Simulation summary

| crystal | space group | system | functional | remark | result | experiment |
|---|---|---|---|---|---|---|
| tetragonal Ti$_{2}$CuAl$_{8}$ | P4/mmm | - | DFT-PBEsol | - | bulk modulus 109 GPa | - |
| orthorhombic TiMoN | Imma | - | DFT-r2SCAN | - | lattice constant a 4.167 Å; lattice constant b 4.319 Å; lattice constant c 7.988 Å; density 7.292 g/cm³; mean distance to the nearest neighbour 2.045 Å | - |
| Rb2PdCd2Cl8 | C2/m | - | r2SCAN+D3(BJ)-ATM | - | volume 26.1 Å³ per atom | - |
| monoclinic La$_{2}$Zn$_{3}$Al | Cm | - | SG4 | - | volume 21.6 Å³ per atom | - |
| zinc-blende magnesium selenide | - | ε$_{biax}$ = -0.75% in the (110) plane | DFT-r2SCAN | - | lowest optical phonon at the zone centre (negative if imaginary) 276.8 cm⁻¹; mean lattice thermal conductivity at 300 K 27.24 W/(m K); mean lattice thermal conductivity at 300 K with a single isotope of each element 30.13 W/(m K) | - |
| ScAlN2 | P3m1 | at 10 GPa | DFT-HSE06 | - | theoretical band gap 2.99 eV | - |
| orthorhombic Na$_{3}$HF$_{2}$ | Immm | uniaxial [001] strain of -0.8% | N12-SX | - | theoretical smallest direct gap 7.002 eV | - |
| rhombohedral BaIrNiCu | R3m | ε$_{biax}$ = -0.8% in the (0001) plane | DFT-HSE06 | without LO-TO splitting | highest zone-center phonon frequency 247 cm⁻¹ | - |
| LiCdPTe4 | I-4 | - | DD-RSH-CAM | - | theoretical band gap 1.53 eV | - |
| orthorhombic molybdenum diphosphide (MoP$_{2}$) | Cmc2$_{1}$ | uniaxial [100] strain of -1.5% | DFT-HSE06 | without LO-TO splitting | highest zone-center phonon frequency 558 cm⁻¹ | - |
| MgAl2O4 | Cmcm | +1% uniaxial strain along [001] | r2SCAN+D3(BJ)-ATM | - | volume 8.5 Å³ per atom | unstrained MgAl2O4 (Fd-3m): volume = 9.87 Å³/atom (diffraction) |
| monoclinic InPbI$_{2}$Br | Cm | - | DFT-HSE06 | - | theoretical band gap 2.16 eV | - |
| tetragonal Cr$_{2}$Mn$_{3}$Al | P4/mmm | at 5 GPa | MVS | - | density of states within about 0.2 eV of the Fermi level 0.692 states/eV per atom | - |
| HfMo | Cmm2 | - | DFT-HSE06 | - | theoretical band gap 0.00 eV | - |
| orthorhombic RuPtO$_{4}$ | Cmmm | - | PBEsol+DMFT | - | largest lasting moment of a d shell in the paramagnet 1.281 μB; largest instantaneous moment of a d shell 1.855 μB | - |
| orthorhombic NbTiSi$_{4}$ | Amm2 | - | DFT (LDA) | doubtful: it includes the strain energy of another functional's geometry | formation energy -0.58 eV per atom | - |
| orthorhombic CsVSe$_{3}$ | C222$_{1}$ | - | rev-vdW-DF2 | doubtful: it includes the strain energy of another functional's geometry | formation energy -0.91 eV per atom | - |
| trigonal IrAl$_{3}$ | P$\bar{3}$m1 | - | DFT-HSE06 | - | density of states within about 0.2 eV of the Fermi level 0.359 states/eV per atom | - |
| orthorhombic In$_{3}$Ga$_{3}$PAs$_{5}$ | Pmm2 | - | PET-OMAD-S (machine-learned potential) | - | bulk modulus 60 GPa | - |
| KRhTe2 | P-3m1 | - | SCAN+rVV10 | - | hole mass (harmonic mean over directions) 0.543 m_e | - |
| tetragonal NaAlZrO$_{4}$ | I$\bar{4}$ | - | r2SCAN+rVV10 | - | theoretical smallest direct gap 4.792 eV | - |
| monoclinic HgZn$_{2}$Te$_{3}$ | C2 | - | r2SCANh | - | theoretical smallest direct gap 1.539 eV | - |
| tetragonal Ru$_{4}$NiAu | P4/mmm | - | MACE-MPA-0 (machine-learned potential) | - | elastic constant C44 86.36 GPa; Poisson's ratio (Hill average) 0.292; longitudinal speed of sound in a polycrystal 4.955 km/s; transverse speed of sound in a polycrystal 2.688 km/s; elastic Debye temperature 368.8 K | - |
| orthorhombic Ga$_{2}$AlNP$_{2}$ | Imm2 | ε$_{biax}$ = -1% in the (001) plane | DFT-r2SCAN | - | lattice constant a 3.577 Å; lattice constant b 3.635 Å; lattice constant c 15.24 Å; density 4.062 g/cm³; mean distance to the nearest neighbour 2.155 Å; shortest distance from N to its first shell of neighbours 1.987 Å | - |
| CsScS2O8 | P-3m1 | - | DFT (LDA) | - | formation energy -2.44 eV per atom | CsScS2O8 (trigonal, anhydrous alum type, P321): formation enthalpy = -619.4 kcal/mol (298 K, solution calorimetry) |
| InGaZnO4 | R3m | - | PBEsol on HSE06 bands+SOC | - | electron mobility at 300 K (mean over directions) 324.9 cm²/(V s); electron mobility at 300 K (in the basal plane) 342.8 cm²/(V s); electron mobility at 300 K (along c) 289.1 cm²/(V s) | InGaZnO4 (amorphous): electron mobility = 10 cm²/(V s) (298 K, film deposited at room temperature), electron mobility = 2.5 cm²/(V s) (Hall mobility, low-quality film (low laser fluence), as deposited, 3-5e19 carriers per cm3) |
| trigonal ordered Mg$_{0.25}$Zn$_{0.75}$Se$_{0.75}$Te$_{0.25}$ | P3m1 | ε$_{biax}$ = +1% in the (11$\bar{2}$0) plane | DFT (LDA) | - | theoretical smallest direct gap 0.241 eV | - |
| monoclinic ordered Cs$_{0.2}$K$_{0.6}$Rb$_{0.2}$F | Cm | - | DFT (LDA) | doubtful: it includes the strain energy of another functional's geometry | formation energy -2.87 eV per atom | - |
| trigonal Rb$_{2}$KAlF$_{6}$ | P$\bar{3}$m1 | - | DFT-r2SCAN | - | volume 20.5 Å³ per atom | - |
| trigonal BaMn$_{2}$Bi$_{2}$ | P$\bar{3}$m1 | - | DFT-r2SCAN | not the ground state | density 6.685 g/cm³; mean distance to the nearest neighbour 3.026 Å; lattice constant a 4.808 Å; lattice constant c 8.251 Å; mean distance from the Ba site to its 6 nearest neighbours 3.568 Å | - |
| baddeleyite-type hafnia | - | - | PET-MAD-S 1.6 (machine-learned potential) | - | volume 11.6 Å³ per atom | volume = 11.53 Å³/atom (diffraction) |
| tetragonal VPd$_{2}$Pt | P4/mmm | - | DFT (LDA) | - | volume 13.9 Å³ per atom | - |